zirconium sulfide (ZrS$_2$) (R$\bar{3}$m) by rVV10 => average volume per atom 23.6 Å³ per atom
rhombohedral BN, external pressure of 4.5 GPa by rev-vdW-DF2 => average volume per atom 8.1 Å³ per atom; vs observed: BN (F-43m) at ambient pressure: volume = 5.91 Å³/atom (diffraction)
CsPbBr3 (I4/mcm) by MACE-MPA-0 (machine-learned potential) => average volume per atom 42.3 Å³ per atom; vs observed: CsPbBr3 (Pnma): volume = 39.66 Å³/atom (293 K, diffraction)
CdZn$_3$SSe$_2$Te (Pm) by GGA-PBEsol => average volume per atom 24.3 Å³ per atom
TaAl2 (Cmmm) by r²SCAN (remark: without LO-TO splitting) => ω$_{max}$(Γ) 372 1/cm
RbGeO$_6$I (P312) by PBE0 => average volume per atom 15.7 Å³ per atom
Zr-Cu-Hg compound ZrCu$_2$Hg (Fm$\bar{3}$m), lattice fixed to that of ZrCu$_2$Zn by PBEsol+SOC (remark: without LO-TO splitting) => ω$_{max}$(Γ) 238 1/cm
BeCd2S2Se (Imm2) by GGA-PBEsol => directionally averaged hole effective mass (harmonic mean) 0.321 m₀, arithmetic mean of the Voigt and Reuss shear moduli 24.01 GPa, Young's modulus E in the Hill approximation 64.26 GPa, Poisson's ratio (Voigt–Reuss–Hill average) 0.339, polycrystalline longitudinal sound velocity 4.530 km/s